| crystal | space group | theory | remark | lattice constant b [Å] | measured |
|---|---|---|---|---|---|
| C3H9Br2IS | C2/c | HSE06 | doubtful: two programs disagree under PBEsol | 10.12 | a = 15.057, b = 9.757, c = 14.982 Å (single crystal, 293 K, single-crystal X-ray diffraction, on the paper's own axes) |